Crystal & Space group & Case & experiment & Method & Remark & Result \\
\hline
wurtzite BP & - & +0.8% uniaxial strain along [0001] & unstrained BP (zinc blende, F-43m): highest zone-centre phonon = 794 cm⁻¹ (300 K, Raman scattering) & DFT (PBEsol) & without LO-TO splitting & highest-frequency Γ mode without LO–TO splitting 805 cm^-1 \\
epsilon-Ag$_{3}$Sn & - & +2% biaxial strain in the (001) plane & - & r2SCAN meta-GGA & - & density of states within about 0.2 eV of the Fermi energy 0.238 states/eV per atom; mean in-plane stress σ$_{∥}$ (positive = tensile) 2.006 GPa \\
LaHBrI & R3m & - & - & vdW-DF-cx & without LO-TO splitting & highest-frequency Γ mode without LO–TO splitting 994 cm^-1 \\
TaRh2B4 & Immm & +1.5% uniaxial strain along [001] & - & DFT (PBEsol) & - & density of states within about 0.2 eV of the Fermi energy 0.222 states/eV per atom; energy relative to the unstrained structure 2.879 meV atom⁻¹; uniaxial normal stress (compression negative) 6.567 GPa \\
CuHg$_{2}$ScSe$_{4}$ & I$\bar{4}$ & - & - & r2SCAN meta-GGA & - & min. optical phonon freq. at Γ (imag. as negative) 27.39 cm^-1 \\
GaAlB2As4 & Pm & - & - & DFT (PBEsol) & - & reciprocal of the direction-averaged inverse hole effective mass 0.186 m_0; Voigt–Reuss–Hill shear modulus 61.73 GPa; Hill Young's modulus E$_{H}$ 151.0 GPa; max. Γ phonon freq. (computed cell) 635.5 cm^-1; ν$_{H}$ 0.223; empirical Vickers hardness estimate 9.321 GPa \\
CsSnBr3 & I4/mcm & - & - & HSE06 hybrid DFT & - & theoretical density 4.104 g/cm^3; mean distance to the closest neighbouring atom 3.118 Å; lattice parameter a 8.206 Å; unit-cell parameter c 11.81 Å; average of the 6 shortest interatomic distances from the Sn site 2.949 Å \\
LaCuAl$_{2}$Ga & Fmm2 & - & - & DFT (PBEsol) & - & lattice parameter a 5.951 Å; length of lattice vector b 5.972 Å; unit-cell parameter c 10.61 Å; theoretical density 5.743 g/cm^3; mean distance to the closest neighbouring atom 2.569 Å; mean separation ⟨d⟩ between gallium and its 4 closest neighbors 2.613 Å \\
Te & Cmmm & - & Te (P3221): band gap = 0.33 eV & rMGGAC & - & theoretical electronic band gap 0.00 eV \\
Fe & Fm$\bar{3}$m & at 7.5 GPa & Fe (Fm-3m) at ambient pressure: volume = 11.58 Å³/atom (diffraction) & MEAM (force field) & - & cell volume per atom 11.3 Å³/atom \\
HgSiN2 & I-42d & - & - & DFT (PBEsol) & - & cell volume per atom 12.1 Å³/atom \\
CaHgNi4 & F-43m & - & - & OFR2 & - & theoretical electronic band gap 0.00 eV \\
SrPt6B2 & P6/mmm & - & - & r2SCAN meta-GGA & - & room-temperature resistivity 8.4 micro-ohm cm \\
RbSnP & P3m1 & - & - & PBEsol+SOC & - & electron band mass 0.13 m_0 \\
Ga3AlP2As2 & Pmm2 & at 1 GPa & - & DFT (PBEsol) & doubtful & ε$_{∞}$ (isotropic average) 11.01; polarization-averaged long-wavelength refractive index 3.318 \\
MgYPdCu & F$\bar{4}$3m & - & - & SevenNet-l3i5 (machine-learned potential) & - & cell volume per atom 18.9 Å³/atom \\